At the BEEF-vdW level, InCr₄NiSe₈ (F4̄3m) (remark: doubtful) shows a calculated band gap of 0.00 eV.
According to r²SCAN, CaMn₂C₂ (Fddd) (nonmagnetic calculation) has a D(E) averaged from about 0.2 eV below to about 0.2 eV above EF of 1.009 states/eV per atom.
According to PBEsol, CrHfF₆ (I4/mmm) (3 GPa) has a relative volume variation of -3.830 %.
At the r²SCAN level, Ga₄NP₃ (P3m1) (under uniaxial strain of -1% in the [11̄00] direction) shows an E_strained − E_unstrained of 0.740 meV atom⁻¹ and a tension-positive uniaxial stress of -1.404 GPa.
At the MACE-MPA-0 (machine-learned potential) level, Ce₂N₂Cl₅ (Cmmm) shows an average volume per atom of 30.1 Å³/atom.
At the PET-OMAD-S (machine-learned potential) level, Al₆MoO₁₂ (R3̄) shows a single-crystal elastic constant C44 of 141.3 GPa, a Poisson's ratio νH in the Hill approximation of 0.276, an aggregate compressional wave velocity VP of 9.337 km s⁻¹, a polycrystalline shear wave velocity of 5.190 km s⁻¹ and a ΘD (elastic) of 825.5 K.
According to r²SCAN, thallous telluride (P3̄m1) has an average volume per atom of 36.3 Å³/atom. Experimentally, Tl2Te (C2/c) has a volume of 32.68 Å³/atom (293 K, diffraction).
According to r²SCAN, In4BNSb4 (R3m) has a ρ_calc of 5.879 g/cm3, a mean nearest-neighbour distance of 2.483 Å, an a-axis lattice constant of 4.223 Å, a unit-cell edge length c of 53.29 Å and an average Sb-site bond length (first coordination sphere) of 2.675 Å.